indium gallium aluminum antimonide InGaAl2Sb4 [P3m1, #156]
functional: GGA-PBEsol
unit-cell edge length a: 4.404 angstrom
cell length c: 14.50 angstrom
mass density: 4.948 g/cm³
avg. NN distance r_NN: 2.685 angstrom
shortest Sb–X distance (X in the first shell): 2.652 angstrom
longest Sb–X distance (X = first-shell neighbor): 2.815 angstrom

Al3P2As [P3m1, #156]
functional: GGA-PBE
unit-cell edge length a: 3.945 angstrom
cell length c: 9.667 angstrom
mass density: 2.776 g/cm³
avg. NN distance r_NN: 2.399 angstrom
shortest P–X distance (X in the first shell): 2.385 angstrom
longest P–X distance (X = first-shell neighbor): 2.405 angstrom

monoclinic indium germanate, +1.6% uniaxial strain along [100]
functional: GGA-PBE
unit-cell edge length a: 6.864 angstrom
unit-cell edge length b: 8.890 angstrom
cell length c: 4.988 angstrom
mass density: 5.451 g/cm³
avg. NN distance r_NN: 1.837 angstrom
shortest In–X distance (X in the first shell): 2.145 angstrom
observed: In2Ge2O7 (C2/m): a = 6.647, b = 8.773, c = 4.918 Å (300 K, X-ray diffraction, on the paper's own axes)

NaLiW2O4 [C2/m], +4.5% uniaxial strain along [010]
functional: GGA-PBEsol
unit-cell edge length a: 11.12 angstrom
unit-cell edge length b: 2.945 angstrom
cell length c: 5.008 angstrom
mass density: 9.407 g/cm³
avg. NN distance r_NN: 2.117 angstrom
shortest W–X distance (X in the first shell): 2.087 angstrom

Al4C2Sn [R3m]
functional: rev-vdW-DF2
unit-cell edge length a: 3.261 angstrom
cell length c: 35.85 angstrom
mass density: 3.783 g/cm³
avg. NN distance r_NN: 2.161 angstrom

ordered AlAs0.5P0.5 [P-4m2, #115], -1.5% uniaxial strain along [001]
functional: LDA
unit-cell edge length a: 3.933 angstrom
cell length c: 5.447 angstrom
mass density: 3.150 g/cm³
avg. NN distance r_NN: 2.379 angstrom
shortest P–X distance (X in the first shell): 2.365 angstrom
longest P–X distance (X = first-shell neighbor): 2.365 angstrom

Mg2FeNi3O8 [R-3m]
functional: PBE+U
unit-cell edge length a: 5.951 angstrom
cell length c: 14.52 angstrom

tungsten vanadium sulfide WVS4 [P-6m2, #187]
functional: PBE+D3(BJ)
unit-cell edge length a: 3.146 angstrom
cell length c: 11.85 angstrom
mass density: 5.935 g/cm³
avg. NN distance r_NN: 2.373 angstrom
shortest S–X distance (X in the first shell): 2.342 angstrom
longest S–X distance (X = first-shell neighbor): 2.404 angstrom

Nb2Cr2CN [P4mm, #99]
functional: r²SCAN
unit-cell edge length a: 3.046 angstrom
cell length c: 7.298 angstrom
mass density: 7.743 g/cm³
avg. NN distance r_NN: 2.070 angstrom
shortest C–X distance (X in the first shell): 2.038 angstrom
longest C–X distance (X = first-shell neighbor): 2.283 angstrom

tantalum niobium tungsten carbide Ta2NbW2C5 [R-3m, #166], -3% biaxial strain in the (0001) plane
functional: GGA-PBEsol
unit-cell edge length a: 3.020 angstrom
cell length c: 39.15 angstrom
mass density: 14.21 g/cm³
avg. NN distance r_NN: 2.165 angstrom
shortest C–X distance (X in the first shell): 2.141 angstrom
longest C–X distance (X = first-shell neighbor): 2.201 angstrom

zinc-blende tantalum carbide
functional: GGA-PBEsol
unit-cell edge length a: 4.790 angstrom
mass density: 11.66 g/cm³
avg. NN distance r_NN: 2.074 angstrom
shortest C–X distance (X in the first shell): 2.074 angstrom
longest C–X distance (X = first-shell neighbor): 2.074 angstrom
observed: TaC (fcc, Fm-3m): density = 14.48 g/cm³

barium strontium titanium oxide Ba2SrTi3O9 [P3m1, #156]
functional: GGA-PBE
unit-cell edge length a: 5.693 angstrom
cell length c: 7.013 angstrom
mass density: 5.482 g/cm³
avg. NN distance r_NN: 2.056 angstrom
shortest Sr–X distance (X in the first shell): 2.689 angstrom
longest Sr–X distance (X = first-shell neighbor): 2.976 angstrom